compound; symmetry; case; lab value; theory; remark; result
As₂BaO₈Zr; P3̄, trigonal; bismuth replacing arsenic, 1 in 6; -; r2SCAN; -; "computed largest gap near E_F 2.419 eV; computed ε(lowest unoccupied) − ε(highest occupied) 2.374 eV"
rutile germanium(IV) oxide; P4₂/mnm, tetragonal; tellurium replacing oxygen, 1 in 32; undoped GeO2 (rutile, P42/mnm): band gap = 4.68 eV; PBEsol; doubtful; computed largest gap near E_F 0.412 eV
Mo₃S₆Se₄W₂; Cm, monoclinic; neutral molybdenum vacancy (site 1 of 3), 30-atom cell; -; HSE06+D3(BJ); -; "computed largest gap near E_F 0.408 eV; computed ε(lowest unoccupied) − ε(highest occupied) 0.376 eV"
BeTe₈Zn₇; Amm2, orthorhombic; gallium replacing zinc (site 2 of 4), 1 in 14; -; HSE06; -; "computed largest gap near E_F 1.117 eV; computed ε(lowest unoccupied) − ε(highest occupied) 0.000 eV"
AlGa₂N₅Sc₂; C2/m, monoclinic; neutral interstitial oxygen, 30-atom cell; -; optB88-vdW; -; "computed largest gap near E_F 1.518 eV; computed ε(lowest unoccupied) − ε(highest occupied) 1.518 eV"
NaSrCuF6; P312; -; -; PBEsol; -; "computed largest gap near E_F 4.648 eV; computed ε(lowest unoccupied) − ε(highest occupied) 1.153 eV"
CdGa₄O₇; C2/c, monoclinic; neutral gallium vacancy (site 2 of 2), 24-atom cell; -; r2SCAN+D3(BJ)-ATM; doubtful; computed largest gap near E_F 1.411 eV
Co₃CrMg₂S₈; R3̄m, rhombohedral; -; -; HSE06; not the ground state; "computed largest gap near E_F 1.856 eV; computed ε(lowest unoccupied) − ε(highest occupied) 1.856 eV; maximum atom-resolved spin moment 2.913 μ_B"
AgCNO; Cmcm, orthorhombic; neutral nitrogen vacancy, 32-atom cell; undoped AgCNO (Cmcm): optical gap = 4.0 eV (optical); HSE06+D3(BJ); -; "computed largest gap near E_F 2.118 eV; computed ε(lowest unoccupied) − ε(highest occupied) 0.778 eV; total magnetization of the cell 1 μ_B; maximum atom-resolved spin moment 0.201 μ_B"
alpha-potassium octahydridotriborate; -; zinc replacing boron (4-fold site), 16.7% Zn; -; evGW0@r2SCAN; -; "computed largest gap near E_F 3.879 eV; computed ε(lowest unoccupied) − ε(highest occupied) 3.062 eV"
AgCaS₃Y; C2/m, monoclinic; selenium replacing sulfur (next to 4 Ag and 2 Y), 1 in 18; -; HSE06; -; "computed largest gap near E_F 1.501 eV; computed ε(lowest unoccupied) − ε(highest occupied) 1.501 eV"
Al₂CdO₆Sn; R3, rhombohedral; neutral aluminum-on-tin antisite defect, 40-atom cell; -; DD-r2SCANH; doubtful: the moment doesn't fit the electron count, so bands are partly filled on this k-mesh; "computed largest gap near E_F 4.278 eV; computed ε(lowest unoccupied) − ε(highest occupied) 0.000 eV; total magnetization of the cell 0.500 μ_B; maximum atom-resolved spin moment 0.080 μ_B"